First-principles data

1. tetragonal ZrTi2Ga5 (space group No. 139): DFT (r2SCAN) absolute value of eQV_zz/h at the titanium nucleus 17.7 MHz, highest ν_NQR(Ti) 3.79 MHz
2. delafossite copper(I) ferrite (space group No. 166): r²SCAN+U magnetization M 0.0 μ_B/atom [lab value: saturation moment per atom = 1.25 μB (delafossite, rhombohedral, powder, in a saturating field, 8 K, pulsed-field magnetization)]